ordered Sn$_{0.2}$Si$_{0.8}$C (space group P3m1), neutral silicon antisite on the carbon site ($\mathrm{Si_{C}}$) (site 4 of 5), 40-atom cell, chemical potentials of the pure elements
functional: PBEsol
formation energy: 3.57 eV

4H-SiC, aluminum-on-silicon substitution ($\mathrm{Al_{Si}}$) (site 1 of 2), 1/16 substitution
functional: PBE
calculated widest gap near the Fermi level: 2.063 eV
calculated gap between filled and empty levels: 0.000 eV
experiment: undoped SiC (4H, P63mc): band gap 3.1 eV (298 K)

GeBi2Te4 (space group R-3m)
functional: PBEsol
calculated band gap: 0.61 eV
experiment: band gap 0.2 eV

MgSiP$_{2}$O$_{8}$ (space group Amm2), neutral vacancy on the phosphorus sublattice ($\mathrm{V_{P}}$) (site 1 of 2), 24-atom cell, chemical potentials of the pure elements
functional: PBEsol
remark: doubtful
formation energy: 9.49 eV

CdHgZr$_{2}$S$_{6}$ (cadmium mercury zirconium sulfide) (space group R32)
functional: PBE
electron effective mass: 0.43 electron masses

HfTi3N4 (space group C2/m), (010) surface, 6.1 Å film
functional: PBEsol
mean distance to the nearest neighbour: 2.013 Å
distance between the film's outermost nuclei: 4.529 Å
shortest distance between two atoms: 1.944 Å

TaNb2CN2 (space group Imm2)
functional: PBEsol
volume: 10.7 Å³ per atom

MoW$_{2}$Ge$_{2}$Si$_{4}$ (space group Cm), aluminum-on-germanium substitution ($\mathrm{Al_{Ge}}$) (next to 1 Mo, 5 Si and 4 W), 1/6 substitution
functional: PBE
substitution energy: -0.63 eV

Heusler AlRu$_{2}$Ti, (110) face, film 12.8 angstroms in thickness
functional: PBEsol
mean distance to the nearest neighbour: 2.556 Å
distance between the film's outermost nuclei: 10.71 Å
shortest distance between two atoms: 2.502 Å

rhombohedral Bi$_{2}$Se$_{3}$ (space group R-3m)
functional: PBEsol+D3(BJ)
remark: doubtful: it includes the strain energy of another functional's geometry
formation energy: -0.36 eV per atom
experiment: formation enthalpy -33.45 kcal/mol (298 K, thermochemical measurement)

ordered Hf$_{0.75}$Ti$_{0.25}$O$_{2}$ (space group Immm)
functional: PBEsol
hole mass (harmonic mean over directions): 1.966 m_e

Cd3BeS3Se (space group R3m), As substituting for Se, 1 in 4
functional: HSE06
calculated widest gap near the Fermi level: 1.453 eV
calculated gap between filled and empty levels: 0.122 eV
net spin moment of the cell: 1 μB
largest spin moment on one atom: 0.280 μB

AlBN2 (space group R3m), (11-20) surface, 5.7 Å film
functional: PBEsol
electron affinity: 2.72 eV

La-Bi compound La$_{5}$Bi$_{3}$ (space group P6$_{3}$/mcm), tin-on-bismuth substitution ($\mathrm{Sn_{Bi}}$), 8.33% Sn doping
functional: PBE+D3(BJ)
density of states within about 0.4 eV of the Fermi level: 0.923 states/eV per atom

SnSiO4 (space group C2221)
functional: r2SCAN
density: 3.629 g/cm³
mean distance to the nearest neighbour: 1.679 Å
lattice constant a: 7.207 Å
lattice constant b: 7.220 Å
lattice constant c: 7.415 Å
mean distance from Sn to its 4 nearest neighbours: 1.940 Å

Mg$_{2}$CdZnO$_{4}$ (magnesium cadmium zinc oxide) (space group P3m1), (11-20) face, film 6.7 angstroms in thickness
functional: HSE06@PBE
electron affinity: 3.96 eV

cubic ZnSe, (110) face, film 8.1 angstroms in thickness
functional: PBE
surface energy: 0.30 J/m²
experiment: surface energy 0.6 J/m² ((110) face, fracture energy, fracture experiments)

ordered W$_{0.5}$Mo$_{0.5}$N (space group P3m1), neutral molybdenum antisite on the tungsten site ($\mathrm{Mo_{W}}$) (site 1 of 2), biaxial ε$_{∥}$ = -2% on (0001), 32 atoms/cell
functional: PW91
density of states within about 0.4 eV of the Fermi level: 0.390 states/eV per atom

Sn$_{3}$Se$_{2}$Te (space group P-3m1), chlorine-on-tellurium substitution ($\mathrm{Cl_{Te}}$), 1/4 substitution
functional: PBEsol
lattice constant a: 4.265 Å
mean distance from the doped site to its 6 nearest neighbours: 3.113 Å
change in volume per atom: 0.036 %

Hf3ZrS4Se4 (space group Pm), sheet, 1 layer
functional: PBE+D3(BJ)
mean distance to the nearest neighbour: 2.587 Å
height between the outermost atoms: 3.308 Å
lattice constant a: 3.687 Å
lattice constant b: 12.73 Å

Si5Ge3 (space group Cm)
functional: r2SCAN
formation energy: 0.09 eV per atom

ZnSiN$_{2}$ (space group R3m), (11-20) face, film 9.2 angstroms in thickness
functional: LDA
calculated band gap: 1.32 eV

In$_{2}$Al$_{2}$Sb$_{3}$N (space group Cmm2)
functional: MACE-MPA-0 (machine-learned potential)
bulk modulus: 54 GPa

KLiAu$_{2}$S$_{2}$ (potassium lithium gold sulfide) (space group Amm2), (010) face, film 8.8 angstroms in thickness
functional: PBE
remark: doubtful: the cells may differ in a second way, such as a distortion that only some of them made, so their differences needn't come from the stated change
ionization energy: 4.54 eV